2H-tungsten(IV) sulfide [P6₃/mmc, #194], uniaxial [11-20] strain of +3% by LC-ωPBE -> calculated direct band gap 5.813 eV [observed: WS2 (P63/mmc): smallest direct gap = 1.97 eV (roughly, as the A exciton's energy, at an unstated temperature, by spectroscopic ellipsometry, on exfoliated multilayer flakes)]
MnAgZnIn [P4mm, #99] by HSE -> softest optical mode frequency at q = 0 (negative if unstable) 74.53 1/cm
Zr2CO [Pmma] by HISS+SOC -> density of states N(E) averaged over approximately E_F ± 0.2 eV 0.201 states/eV per atom
Ti₄V₂CN₅ [P3m1, #156] by LDA (remark: doubtful: it includes the strain energy of another functional's geometry) -> E_form -1.58 eV atom⁻¹
Cu₂GeSTe₂ [Imm2, #44] by HSE (remark: without LO-TO splitting) -> highest phonon wavenumber at q = 0 (without LO–TO splitting) 277 1/cm
SbN9 [R-3], at 8 GPa by r²SCAN+D3(BJ) -> softest optical mode frequency at q = 0 (negative if unstable) 81.38 1/cm
Cd2HgSe3 [Cc] by r²SCAN -> lattice constant a 7.531 angstrom, unit cell dimension b 13.04 angstrom, length of lattice vector c 7.537 angstrom, ρ 6.305 g/cc, mean nearest-neighbor separation 2.658 angstrom, lattice angle β of the conventional cell 109.5 deg
MnCo₂Sn₃ [Cmmm, #65], (100)-plane biaxial strain: +2%, cell clamped out of plane by r²SCAN (remark: doubtful: the cells may be in different spin or electronic states, so their differences needn't come from the stated change) -> total energy per atom referenced to zero strain 2.405 meV/atom, mean biaxial stress (tension positive) 0.971 GPa
Sn₇S₂SeTe₄ [R3m, #160], with the lattice vectors of Ge₇S₂SeTe₄ by GGA-PBEsol -> calculated band gap 0.00 eV
Y₂ScInN₄ [P4/mmm, #123], (001)-plane biaxial strain: -1.5%, cell clamped out of plane by r²SCAN (remark: without LO-TO splitting) -> highest phonon wavenumber at q = 0 (without LO–TO splitting) 508 1/cm
BAlAs2 [Pmm2], +3% biaxial strain in the (001) plane by PET-OMat-S+D3(BJ) (machine-learned potential) (remark: without LO-TO splitting) -> highest phonon wavenumber at q = 0 (without LO–TO splitting) 616 1/cm
SnSi3 [P3m1], -3% uniaxial strain along [0001] by r²SCAN -> total energy per atom referenced to zero strain 12.24 meV/atom, uniaxial stress (+ tensile, − compressive) -5.609 GPa
ZnIn2GeO6 [P-3m1] by LDA -> softest optical mode frequency at q = 0 (negative if unstable) 13.00 1/cm
TiRh₅ [Cmmm, #65], uniaxial [001] strain of +2% by HSE -> softest optical mode frequency at q = 0 (negative if unstable) 123.0 1/cm
Ti₂InC [P6₃/mmc, #194], +2.4% isotropic strain within the (10-10) plane by r²SCAN -> λ 0.142, electron mean free path at 300 K 16.42 nm
Mg₂GaSi [Amm2, #38] by LDA -> mean atomic volume 18.5 Å³/atom